Computed values

We ran DFT (PBEsol) on Sr2Pt2Cd in Immm (+2.25% shear strain between [100] and [010]) and found that its DOS within ~0.2 eV of EF is 0.442 states/eV per atom, its elastic strain energy is 1.335 meV/atom and its shear stress τ is 0.815 GPa. When orthorhombic NiAl7 in Cmmm is calculated with PW91, the DOS within ~0.2 eV of EF is 0.386 states/eV per atom. When tetragonal Cu2CdPbO4 in P4mm is calculated with DFT-LDA, the DOS within ~0.2 eV of EF is 0.288 states/eV per atom. When rock-salt HfC in Fm-3m (-2% uniaxial strain along [001]) is calculated with DFT (PBE), the DOS within ~0.2 eV of EF is 0.140 states/eV per atom, the elastic strain energy is 8.331 meV/atom and the uniaxial stress (tension positive) is -10.54 GPa. When Si2HfMo2N5 in R3m (on the lattice of Si2VMo2N5) is calculated with DFT (r2SCAN), the DOS within ~0.2 eV of EF is 0.287 states/eV per atom. When hexagonal MgBi in P-6m2 (ε_biax = -2% in the (0001) plane) is calculated with DFT-LDA, the DOS within ~0.2 eV of EF is 0.502 states/eV per atom, the average electron speed at the Fermi level is 10.77 10⁵ m/s and the average in-plane stress (σxx + σyy)/2 (tensile > 0) is -0.947 GPa. When Cr in Fm-3m is calculated with TPSS, the DOS within ~0.2 eV of EF is 1.730 states/eV per atom, the average electron speed at the Fermi level is 3.323 10⁵ m/s and the structural energy difference ΔE relative to the bcc phase is 427.0 meV/atom. When monoclinic HfSnP2Cl2 in Pm (keeping the HfSnP2Br2 lattice) is calculated with PBE+D3(BJ), the DOS within ~0.2 eV of EF is 0.327 states/eV per atom. We ran r²SCAN+rVV10 on cubic Y3InO in Pm-3m and found that its DOS within ~0.2 eV of EF is 0.578 states/eV per atom, its Hill-averaged shear modulus GH is 52.81 GPa, its modulus of elasticity (Hill average) is 132.3 GPa, its elastic tensor component C11 is 157.5 GPa, its elastic tensor component C12 is 55.00 GPa and its elastic tensor component C44 is 53.88 GPa. We ran DFT (r2SCAN) on AgMg4As3 in P-6m2 and found that its DOS within ~0.2 eV of EF is 0.167 states/eV per atom. When hexagonal WReS4 in P-6m2 (P = 6 GPa) is calculated with DFT (PBEsol), the DOS within ~0.2 eV of EF is 0.550 states/eV per atom. We ran DFT (PBEsol) on tetragonal NbTeF2 in P4/mmm and found that its DOS within ~0.2 eV of EF is 0.558 states/eV per atom, its average electron speed at the Fermi level is 4.669 10⁵ m/s, its Hill-averaged shear modulus GH is 36.82 GPa, its modulus of elasticity (Hill average) is 97.50 GPa, its elastic tensor component C11 is 227.8 GPa and its elastic tensor component C12 is 20.46 GPa. We ran DFT (PBE) on alpha-Sn in Fd-3m and found that its DOS within ~0.2 eV of EF is 0.086 states/eV per atom, its Hill-averaged shear modulus GH is 20.33 GPa, its modulus of elasticity (Hill average) is 51.28 GPa, its elastic tensor component C11 is 54.83 GPa, its elastic tensor component C12 is 26.23 GPa and its elastic tensor component C44 is 25.75 GPa. In the lab, it shows a C11 of 69 GPa (inelastic neutron scattering), a C12 of 29.3 GPa (semiconducting form) and a C44 of 36.2 GPa (gray tin). In the lab, Sn (body-centred tetragonal, I41/amd) shows a shear modulus of 19 GPa. In the lab, Sn (β, I41/amd) shows a Young's modulus of 49.9 GPa (293 K). When rock-salt chromium mononitride is calculated with DFT (r2SCAN) (remark: not the ground state), the DOS within ~0.2 eV of EF is 0.298 states/eV per atom, the average electron speed at the Fermi level is 2.767 10⁵ m/s, the spin polarisation of the electronic states near the Fermi level is 72.98 % and the maximum local spin moment is 2.871 μB. Experimentally, CrN (Fm-3m) has an ordered moment of 2.4 μB (for Cr, in the orthorhombic phase below the Néel point, by neutron diffraction). We ran DFT-LDA on tetragonal Ta2TiC3 in I4/mmm and found that its DOS within ~0.2 eV of EF is 0.317 states/eV per atom. We ran DFT (PBE) on tetragonal HfTaC2 in P4/mmm and found that its DOS within ~0.2 eV of EF is 0.270 states/eV per atom, its average electron speed at the Fermi level is 7.939 10⁵ m/s, its Hill-averaged shear modulus GH is 203.4 GPa, its modulus of elasticity (Hill average) is 490.9 GPa, its elastic tensor component C11 is 535.2 GPa and its elastic tensor component C12 is 176.1 GPa. In experiments on HfTaC2 (alloy, Fm-3m), the Young's modulus is 523.8 GPa.